Simulation summary

Compound  Space group  Case  experiment  Functional  Theoretical VBM–CBM gap [eV]
Hf4C2AsS  P-6m2  -  -  MS-PBEl  0.00
MoCrB2  Amm2  -  -  r2SCAN+SOC  0.00
NiAu3Nb  C2/c  -  -  N12  0.00
TaLuO4  Cmc2_1  uniaxial [001] strain of +2%  -  HSE06  5.04
AlNi2B2  Cmmm  -  -  HSE06  0.00
YRbS2  R-3m  +2.4% [11-20]/[0001] shear strain  YRbS2 (R-3m): band gap = 4.04 eV (doped, band edge in photoluminescence excitation)  r2SCAN  2.73
Pb4GeSTe4  I4mm  -  -  HISS  1.05
Ni2CoSe4  C2/m  (010)-plane biaxial strain: +1%  -  PBEsol+DMFT  0.00
LaY3Si4  Cm  Cm order with 39% unlike pairs  -  HSE06  0.00
NbTa2SbO10  Pm  +4.5% (010) biaxial strain, out-of-plane dimension fixed  -  PBE0@PBE  4.00
C4H12Br6O4Ta2  P-1  -  -  TASK  3.32
Al6C3N2  R-3m  uniaxial [1-100] strain of +1%  -  GAM  0.00
CeLi2Au3  P4/mmm  -  -  HSE06  0.00
CdK2GeTe4  I-42m  -  -  HSE06  1.35
CdPb3Se4  I4/mmm  external pressure of 2 GPa  -  M06-SX  0.54
BaLaTi2N5  P4/mmm  +1.5% uniaxial strain along [001]  -  PBEsol  0.00
BiIn2IrO8  Cmmm  -  -  vdW-DF2  0.00
ZnIn2Se4  R3m  -  ZnIn2Se4 (thiogallate, I-4): band gap = 1.74 eV (300 K, indirect, optical)  revPBE0  1.44
GaCd2AuS4  I-42m  at the lattice parameters of AgCd2GaS4  -  SCAN+rVV10  0.58
CrCdTlF6  P312  -  -  HSE06  4.92
B6AlPSb6  Imm2  -  -  HSE06  1.16
NaCl3  R-3m  uniaxial [1-100] strain of +0.5%  -  HSE06  3.67
C6H4ClNO2  P-1  -  -  HISS  4.96
Al2B6N5P3  P3m1  uniaxial ε_[1-100] = +2%, ε_⊥ = 0  -  LDA  0.29